DFT results

## α-trisilicon tetranitride in P31c, (0001) biaxial strain, ε = +3%
r²SCAN0 results
calculated band gap: 6.65 eV
measured: unstrained Si3N4 (P31c): optical gap = 5.6 eV (powder, diffuse reflectance edge)

## S6Se2Sn3V in P2/m
DFT-LDA results
calculated band gap: 0.00 eV

## O6SnSr2Ti in P4/mmm
HSEsol results
calculated band gap: 3.44 eV

## O3RuTi in R3c, at 5 GPa
GGA-PBEsol results
calculated band gap: 0.31 eV

## Ba2BiTaO6 in Fm-3m
HSE06@PBE results
calculated band gap: 3.75 eV
measured: Ba2BiTaO6 (R-3): band gap = 3.2 eV (film, 40 nm, optical absorption)

## scheelite-type strontium tungsten oxide, (001) biaxial strain, ε = -1.5%
r²SCAN results
calculated band gap: 4.88 eV

## NbMo3N4 in P2/m, -1.5% uniaxial strain along [001]
GGA-PBEsol results
calculated band gap: 0.00 eV

## TiNbO4 in I-4m2, +3.6% biaxial strain in the (001) plane
LAK results
calculated band gap: 0.00 eV

## In2Ga3PSb4 in R3m
PW91 results
calculated band gap: 0.00 eV

## Al2Nb in P6/mmm, at the lattice parameters of Al2Mo
r²SCAN results
calculated band gap: 0.00 eV

## sodium metagermanate (Na2GeO3) in Cmc2_1, (001) biaxial strain, ε = -3%
GGA-PBEsol results
calculated band gap: 3.11 eV

## rock-salt ZrN in Fm-3m, +2% uniaxial strain along [001]
GGA-PBE results
calculated band gap: 0.00 eV
measured: unstrained ZrN (Fm-3m): band gap = 0 eV (a metal, no gap)